Simulation summary

We ran DFT (PBEsol) on Li₂SnO₃ in C2/c and found that its enthalpy of formation is -1.88 eV per atom.

We ran r2SCAN meta-GGA on LaEuPo₂ in P4/mmm ([001], [100] shear strain component = +0.75%) and found that its min. optical phonon freq. at Γ (imag. as negative) is 38.88 1/cm.

We ran OFR2 on TaAgCo₂ in P4/mmm (remark: doubtful: the average over energy may be far from the value at the Fermi level itself, and can even change the other way) and found that its DOS within ~0.2 eV of EF is 0.436 states/eV per atom.

When InSiP in R3m is calculated with DFT (PBEsol) (remark: doubtful), the CBM effective mass is 0.18 m_0.

We ran PBEsol+SOC on VGe₂ in P6₂22 (fixed TiGe₂ cell) (remark: doubtful) and found that its magnetization M is 0.05 μ_B/atom.

When WAl in P4/mmm is calculated with HSEsol, the DOS within ~0.2 eV of EF is 0.437 states/eV per atom and the average vF is 8.822 10⁵ m/s.

We ran DFT (PBEsol) on NaMgCuSe₂ in P2/c and found that its compression modulus is 26 GPa.

We ran MS-PBEl on MgYLu₂O in P4/mmm and found that its volume per atom is 21.7 Å^3/atom.

When Zn5S2Te3 in I-4m2 is calculated with HSE06 hybrid DFT, the calculated minimum direct band gap is 2.140 eV and the hole conductivity effective mass (directional harmonic mean) is 0.312 m_0.

When YAgS2 in C2 is calculated with PET-OMat-S+D3(BJ) (machine-learned potential), the min. optical phonon freq. at Γ (imag. as negative) is 51.48 1/cm, the directionally averaged lattice thermal conductivity κL at 300 K is 1.750 W m⁻¹ K⁻¹ and the Tr(κL)/3 at 300 K with zero isotopic mass variance is 1.753 W m⁻¹ K⁻¹.

When Mg₃ZnO₄ in P3m1 (+0.75% isotropic strain within the (0001) plane) is calculated with r2SCAN meta-GGA, the calculated Eg is 2.68 eV.

When β-Ga2O3 in C2/m (-2.4% biaxial strain in the (100) plane) is calculated with PET-OMat-S (machine-learned potential), the elastic strain energy is 9.285 meV per atom and the mean biaxial stress (tension positive) is -5.793 GPa.

When Ti₂PtPdGa₂ in P6̄m2 is calculated with vdW-DF3-opt1, the volume per atom is 14.9 Å^3/atom.

When TiSi₃C₄ in Amm2 (+2.25% axial strain along [010] at fixed cross-section) is calculated with DD-r2SCANH, the calculated minimum direct band gap is 2.422 eV.

When Sn₂SiGeO₈ in I4̄m2 is calculated with HISS, the compression modulus is 246 GPa.

When Mg₃HfZr₂Ni₆ in Immm is calculated with PET-OMat-S (machine-learned potential), the compression modulus is 121 GPa.

When CuSnBi in P6₃mc is calculated with PET-MAD-S 1.6 (machine-learned potential), the min. optical phonon freq. at Γ (imag. as negative) is 30.63 1/cm.

We ran DFT (PBEsol) on CdMgSSe in Pm and found that its volume per atom is 25.3 Å^3/atom.

We ran rVV10 on Sn₃GeO₄ in Pm and found that its enthalpy of formation is -1.33 eV per atom.

We ran MACE-MPA-0 (machine-learned potential) on hexagonal-diamond Ge in P6₃/mmc (under uniaxial strain of -2% in the [11̄00] direction) and found that its elastic strain energy is 3.596 meV per atom and its applied uniaxial stress (σ > 0 for tension) is -2.440 GPa.

We ran r2SCAN+rVV10 on Pb₂Cd₂SeSTe₂ in Pm and found that its calculated Eg is 0.47 eV.

We ran DFT-LDA on Ti₃Pt₂Ga in P4/mmm and found that its DOS within ~0.2 eV of EF is 0.944 states/eV per atom.

Measurements on GeF4 (I-43m) find a volume of 16.50 Å³/atom (diffraction). We ran rVV10 on GeF₄ in I4̄3m and found that its volume per atom is 15.4 Å^3/atom.

When Th₂N₂Se in P3̄m1 (under uniaxial strain of -1% in the [11̄00] direction) is calculated with r2SCAN meta-GGA (remark: without LO-TO splitting), the highest Γ-point phonon frequency is 488 1/cm.

We ran PET-MAD-S 1.6 (machine-learned potential) on Pb₂GeSi₉ in P3m1 and found that its min. optical phonon freq. at Γ (imag. as negative) is 27.77 1/cm.

We ran DFT-LDA on WPt₂Ni in I4̄m2 and found that its DOS within ~0.2 eV of EF is 0.648 states/eV per atom and its average vF is 4.075 10⁵ m/s.

When MgV₂Te₄ in C2/m is calculated with SOGGA (remark: doubtful: the gap is so narrow that the bands may be crossed or inverted), the calculated Eg is 0.02 eV.

When CsK2RbAu2P2 in Pm is calculated with PET-MAD-S 1.6 (machine-learned potential), the volume per atom is 30.8 Å^3/atom.

We ran HSE06 hybrid DFT on NbCr₇ in I4/mmm and found that its DOS within ~0.2 eV of EF is 0.447 states/eV per atom.

When Cs₂MgSnTe₄ in I4̄2m is calculated with DFT-LDA, the calculated minimum direct band gap is 1.299 eV.

We ran r2SCAN+SOC on Ba₂ScO₃F in P4/nmm (under uniaxial strain of -0.8% in the [001] direction) and found that its volume per atom is 16.7 Å^3/atom.

When BeZnSe₂ in Cm is calculated with r2SCAN meta-GGA, the avg. distance from Se to its 4 NNs is 2.347 Å.